Computed values

Q: What does PBE+D3 give for AlInN2 [P3m1]?
A: The volume is 13 Å³/atom.

Task: estimate the PET-OMat-S (machine-learned potential) result for β-MnO2.
Answer: volume 10 Å³/atom
Experimentally, it has a volume of 9.26 Å³/atom (diffraction).

Q: What does PBE give for PbSSeZn [P3m1]?
A: The volume is 29 Å³/atom.

Task: estimate the PBE result for Mg5Se4Te [I-4m2].
Answer: volume 28 Å³/atom

Task: estimate the PBEsol result for SnGeSe2 [Cm].
Answer: volume 24 Å³/atom

Q: What does PW91 give for MgCdZn3S5 [R3m]?
A: The volume is 22 Å³/atom.

Task: estimate the PBE result for Pb5S3Te2 [I4/mmm].
Answer: volume 31 Å³/atom

Q: What does PBEsol give for BiFeLa2O6 [R-3]?
A: The volume is 14 Å³/atom.

Q: What does PBE give for AlN3Sc2 [P-3m1]?
A: The volume is 10 Å³/atom.

Task: estimate the r2SCAN result for HfN2Nb [P-6m2] (+2% [11-20] uniaxial strain).
Answer: volume 11 Å³/atom

Q: What does PBEsol give for LiNbO3 [R-3c] (at 16 GPa)?
A: The volume is 10 Å³/atom.
Experiment gives LiNbO3 (R-3c) at ambient pressure a volume of 10.29 Å³/atom (diffraction).

Task: estimate the r2SCAN result for Pd4SiGe [P-6m2].
Answer: volume 15 Å³/atom

Task: estimate the r2SCAN result for InPd [Pm-3m] (at 6 GPa).
Answer: volume 17 Å³/atom

Q: What does PET-MAD-S 1.6 (machine-learned potential) give for NbSi2Ta [R-3m] (at 20 GPa)?
A: The volume is 15 Å³/atom.

Q: What does PBEsol+D3(BJ) give for HgZn3S4 [P3m1]?
A: The volume is 20 Å³/atom.

Q: What does PBEsol give for 39R-CSi (biaxial ε∥ = +4.5%, (0001) plane)?
A: The volume is 11 Å³/atom.
Experiment gives unstrained CSi (P3m1) a volume of 10.33 Å³/atom (diffraction).